DFT results

## SrLa2SnO6 in R3
HSE06 hybrid DFT results
theoretical band-gap energy: 5.1 eV

## La2Rh4ZnGe3 in P-4m2
HSEsol results
theoretical band-gap energy: 0.0 eV

## BaCaBeN2 in Cmcm
DSH+SOC results
theoretical band-gap energy: 2.4 eV

## Cd3GeI8 in R-3m, +0.5% biaxial strain in the (0001) plane
HSE06 hybrid DFT results
theoretical band-gap energy: 2.5 eV

## YAlO2S in P4mm
LMBJ results
theoretical band-gap energy: 4.9 eV

## Sc3InGa2N6 in Pmmm, on the lattice of Sc3InAl2N6
HSE06 hybrid DFT results
theoretical band-gap energy: 1.5 eV

## Cu2PS4 in I-42m, +2.4% biaxial strain in the (001) plane
r²SCAN+D3(BJ)-ATM results
theoretical band-gap energy: 0.0 eV

## sodium hexafluorotantalate in P4_2/mcm
DFT (PBEsol) results
theoretical band-gap energy: 6.3 eV

## BaHfN2 in P4/nmm
DFT (PBEsol) results
remark: doubtful: two programs disagree under PBEsol
theoretical band-gap energy: 1.2 eV
lab value: band gap 2.17 eV (polycrystal, optical absorption edge)

## PdPtAg2 in F222
r2SCAN meta-GGA results
theoretical band-gap energy: 0.0 eV

## ZrPb2S5Se in P3m1
HSE06+D3(BJ) results
theoretical band-gap energy: 0.7 eV

## In3AlP3As in Amm2
DFT (PBEsol) results
theoretical band-gap energy: 0.9 eV

## BaCF in C2/m, +1.2% biaxial strain in the (001) plane
BEEF-vdW results
theoretical band-gap energy: 3.4 eV

## Zn5Tl2S8 in I-4m2, on the lattice of Zn5In2S8
r2SCAN meta-GGA results
theoretical band-gap energy: 1.1 eV

## SrCu2Al in R-3m
r2SCAN meta-GGA results
theoretical band-gap energy: 0.0 eV

## dialuminum triselenide in R-3c, on the lattice of Cr2Se3
DFT-LDA results
theoretical band-gap energy: 1.3 eV
lab value: unstrained Al2Se3 (α): band gap 3.1 eV

## Ga6Se5S in P3m1, +2.4% uniaxial strain along [1-100]
r²SCAN+D3(BJ) results
theoretical band-gap energy: 1.2 eV

## YTiRuAg in P4mm
vdW-DF2 results
theoretical band-gap energy: 0.0 eV

## TiPdSi in F-43m
HSE06 hybrid DFT results
theoretical band-gap energy: 1.1 eV

## CuGa3P2S2 in P-4m2, on the lattice of CuIn3P2S2
HSE06 hybrid DFT results
theoretical band-gap energy: 0.9 eV

## Se4I4BrCl3 in P1
r²SCANh results
theoretical band-gap energy: 1.6 eV

## ScAl2N3 in Imm2
HSEsol results
theoretical band-gap energy: 3.7 eV

## B2NAs in P-4m2
GW (G0W0@r²SCAN) results
theoretical band-gap energy: 0.9 eV

## AlBiO4 in Cmmm
HSE06 hybrid DFT results
theoretical band-gap energy: 1.6 eV